AgAsS2 in Cmc21; r2SCAN+rVV10; average volume per atom 22 Å³ per atom [experimental value: AgAsS2 (R-3): volume 21.44 Å³/atom (diffraction)]
Tl5TaO5 in Cmc21, No. 36; DFT (r2SCAN); magnetic moment per atom 0.0 Bohr magnetons per atom
Pt2B in P63/mmc; r2SCAN+rVV10, from the Fermi surface; average unscreened plasma frequency 6.07 eV
TiMn2B4 in Immm, No. 71; phonons alone in PBEsol, with the spins held in order, at 300 K; electron-phonon resistivity ρ_e-ph at T = 300 K 18.03 μΩ cm; electronic mean free path ℓ (300 K, phonon scattering only) 8.6 nm
ScRh2Sn in Fm-3m; DFT (r2SCAN); magnetic moment per atom 0.2 Bohr magnetons per atom
CeNi2Zn in Fm-3m, No. 225; DFT (PBEsol); density 8.65 g/cm3; DOS at E_F 0.78 per eV per atom
KLi2Br3 in Cmc21; DFT (r2SCAN); E_form -1.8 eV per atom
Li5PdSe in P4/mmm, No. 123; DFT (r2SCAN); magnetic moment per atom 0.0 Bohr magnetons per atom